DFT results

We ran DFT (r2SCAN) on WVO4 (Imm2) and found that its maximum atom-resolved spin moment is 1.922 Bohr magnetons.
We ran optB86b-vdW on CoC₂N₂SeS (#8) and found that its maximum atom-resolved spin moment is 0.873 Bohr magnetons.
We ran TASK on FeAuF6 (R-3) and found that its maximum atom-resolved spin moment is 4.236 Bohr magnetons.
We ran HISS on BaNi2Pb2O7 (I4/mmm) (remark: not the ground state) and found that its maximum atom-resolved spin moment is 1.790 Bohr magnetons.
We ran HISS on NaMoIn₂F₆ (#225) and found that its maximum atom-resolved spin moment is 2.012 Bohr magnetons.
When La2CrCoO6 (R-3) is calculated with DFT-PBEsol, the maximum atom-resolved spin moment is 2.244 Bohr magnetons.
Experimentally, NiWO4 (P2/c) has an ordered moment of 2.25 μB (for Ni, by neutron diffraction, on a single crystal). When nickel tungstate (NiWO₄) (#2) is calculated with hybrid DFT (HSE06) (remark: not the ground state), the maximum atom-resolved spin moment is 1.757 Bohr magnetons.
When CsFeF6 (R-3m) is calculated with TM, the maximum atom-resolved spin moment is 2.333 Bohr magnetons.